Simulation summary

| Compound | Space group | System | Theory | Remark | Result | experimental value |
|---|---|---|---|---|---|---|
| Sr₄Ca₂SnGeS₈ | C2/m, no. 12 | - | r2SCAN meta-GGA | - | S-site bond length averaged over the 6 nearest neighbours 2.938 Å | - |
| Ni₂CoPb | F4̄3m, no. 216 | fixed Ni₂CoSn cell | DFT (PBEsol) | doubtful | density of electronic states g(E) within roughly 0.2 eV on either side of the Fermi level 1.167 states/eV per atom; maximum atom-resolved spin moment 0.000 μB | - |
| Ir₂As₅O₁₂ | C2/m, no. 12 | - | r2SCAN meta-GGA | doubtful: it includes the strain energy of another functional's geometry | formation energy from the elements -0.9 eV/atom | - |
| CrB-type VB | - | - | SevenNet-0 (machine-learned potential) | - | volume 9 A^3/atom | volume 9.43 Å³/atom (diffraction) |
| Pb2SeTe | - | sheet, on the lattice of Sn2SeTe | GW (G₀W₀@r2SCAN) | - | calculated band-gap energy 1.5 eV | - |
| MgCu₂SiSe₄ | Pmn2₁, no. 31 | - | r2SCAN meta-GGA | - | CBM effective mass 0.17 m₀ | - |
| Y3ScGa4O12 | Pm | - | HSE06 hybrid DFT | - | formation energy from the elements -2.8 eV/atom | - |
| Cs₂UI₆ | P3̄m1, no. 164 | - | DFT (PBEsol) | - | formation energy from the elements -1.4 eV/atom | - |
| chalcopyrite CuGaS₂ | - | uniaxial strain ∥ [100]: +0.75% | r2SCAN meta-GGA | - | CBM effective mass 0.17 m₀ | unstrained CuGaS2 (I-42d): electron mass 0.13 m_e (phase-shift-difference) |
| H4MnAs3NS6 | R3 | +2.25% biaxial strain in the (0001) plane | HSE06 hybrid DFT | - | magnetization M 0.3 μB per atom | - |
| COS | R3m | +2% biaxial strain in the (10-10) plane, other dimensions held | DD-r2SCANH | - | calculated Eg (direct) 8.964 eV | - |
| Rb₅CuO₂Te | P4/mmm, no. 123 | - | r2SCAN meta-GGA | - | Hill shear modulus 9.44 GPa; Young's modulus (Voigt–Reuss–Hill average) 24.81 GPa; elastic stiffness coefficient c11 40.78 GPa; elastic stiffness coefficient c12 9.04 GPa; elastic stiffness coefficient c13 14.58 GPa | - |
| AlGa₃Se₄Te₂ | Cm, no. 8 | - | r2SCAN meta-GGA | - | directionally averaged hole effective mass (harmonic mean) 0.830 m₀ | - |
| FeAu | P4/mmm | - | DFT-LDA | - | magnetization M 1.4 μB per atom | - |
| BaLaMnRuO₆ | I4̄, no. 82 | - | r2SCAN meta-GGA | - | formation energy from the elements -2.5 eV/atom | - |
| ZnPdAg₃ | Cm, no. 8 | - | r2SCAN meta-GGA | - | crystal density 10.23 g/cm^3; average nearest-neighbor distance 2.695 Å; cell parameter a 8.724 Å; lattice constant b 12.47 Å; lattice constant c 6.087 Å; conventional unit cell angle β 133.3 degrees | - |
| 2H-NbS₂ | - | (0001)-plane biaxial strain: +1.5% | GFN1-xTB (tight binding) | doubtful: it relaxed to a cell whose proportions differ from the given one's by over 8% | density of electronic states g(E) within roughly 0.2 eV on either side of the Fermi level 1.474 states/eV per atom; strain energy per atom 3.810 meV/atom; mean biaxial stress (tension positive) 2.098 GPa | - |
| Nb₄Au | Fmmm, no. 69 | - | PET-OMAD-S (machine-learned potential) | - | wavenumber of the lowest-lying optical phonon at the Brillouin zone centre (negative if imaginary) 37.96 cm⁻¹ | - |
| ordered Ta₀.₈Nb₀.₂Mo | P4/mmm, no. 123 | +2.25% shear, axes [100] and [001] | SCAN | - | calculated band-gap energy 0.0 eV | - |
| Mg3HgZn2S6 | P1 | Cm order with 33% unlike pairs | evGW@r2SCAN | - | calculated band-gap energy 3.5 eV | - |
| SnMoSe₄ | Cm, no. 8 | pressurized to 4 GPa | DFT-LDA | - | density of electronic states g(E) within roughly 0.2 eV on either side of the Fermi level 0.354 states/eV per atom | - |
| Mn₂Au₅Si | Pbam, no. 55 | - | HISS | - | density of electronic states g(E) within roughly 0.4 eV on either side of the Fermi level 0.251 states/eV per atom; spin polarization near the Fermi level -17.75 %; maximum atom-resolved spin moment 4.629 μB | - |
| BaTeF₆ | C2, no. 5 | - | DFT (PBEsol) | - | median photon energy of the optical transitions 9.941 eV | - |
| K₂Ag | P6/mmm, no. 191 | - | r2SCAN+SOC | - | density of electronic states g(E) within roughly 0.2 eV on either side of the Fermi level 0.387 states/eV per atom; average electron speed at the Fermi level 6.752 10⁵ m/s | - |
| Pb₃Au₂Zn₂P₄ | P3̄m1, no. 164 | +1.2% shear, axes [112̄0] and [0001] | HSE06 hybrid DFT | - | density of electronic states g(E) within roughly 0.4 eV on either side of the Fermi level 0.146 states/eV per atom | - |
| Cd₂PbSiAs₄ | I4̄2m, no. 121 | - | HSE06 hybrid DFT | - | density of electronic states g(E) within roughly 0.2 eV on either side of the Fermi level 0.075 states/eV per atom | - |
| Sc₃HfCo₄ | Pmmm, no. 47 | (001)-plane biaxial strain: +0.75% | DFT (PBEsol) | - | longest Hf bond length in the first coordination shell 2.693 Å; strain perpendicular to the (001) plane -0.644 % | - |
| PbRhF₆ | R3̄, no. 148 | - | DFT (PBEsol) | - | magnetization M 0.1 μB per atom | - |
| CS₁₄ | R3̄m, no. 166 | pressurized to 1.5 GPa | HSE06+D3 | without LO-TO splitting | ω_max(Γ) 1566 cm⁻¹ | - |
| WMo₃VC₅ | Amm2, no. 38 | - | DFT (PBEsol) | - | density of electronic states g(E) within roughly 0.2 eV on either side of the Fermi level 0.387 states/eV per atom | - |
| IrCo₅ | P6̄2m, no. 189 | - | r2SCAN meta-GGA | - | cell parameter a 4.398 Å; lattice constant c 4.085 Å; crystal density 11.82 g/cm^3; average nearest-neighbor distance 2.508 Å | - |
| Mg₄Pt₂PdAu | R3̄m, no. 166 | - | rev-vdW-DF2 | doubtful: the cell isn't fully relaxed | volume 16 A^3/atom | - |